Computed values

TaNi2B2 in #139 was studied in r2SCAN, where its calculated bandgap energy equals 0.0 eV.
AlSb in F-43m was studied in DD-RSH-CAM with spin-orbit coupling, where its calculated bandgap energy equals 1.6 eV. Experimentally, it has a band gap of 1.58 eV (sphalerite, 300 K, indirect).
Cs4Te3SeS2 in #2 was studied in DD-r2SCANH with spin-orbit coupling, where its calculated bandgap energy equals 2.0 eV.
LiAl5 in Cmcm was studied in optB86b-vdW, where its calculated bandgap energy equals 0.0 eV.
Within r2SCANh, Ca2CdZnTi4O12 in #59 is found to have a calculated bandgap energy of 3.5 eV.
Within HSE06, Zn3N2 in #167 is found to have a calculated bandgap energy of 0.9 eV. Experimentally, Zn3N2 (Ia-3) has an optical gap of 1.25 eV (film, optical transmission).
Within HSE06, SrHfGeO5 in C2/c is found to have a calculated bandgap energy of 5.5 eV.
Within HSE06, Cu2BeGeS4 in #121 is found to have a calculated bandgap energy of 1.5 eV.
Within r2SCAN, Ag2SiAs2 in #122 is found to have a calculated bandgap energy of 0.3 eV.
Within r2SCAN+rVV10, KInTe2 in #140 is found to have a calculated bandgap energy of 1.3 eV.
Within HSE06+D3, AgGa2P5 in I-42m is found to have a calculated bandgap energy of 1.6 eV.
Within r2SCAN+U, LuCu6Ta7O22 in #5 is found to have a calculated bandgap energy of 2.2 eV.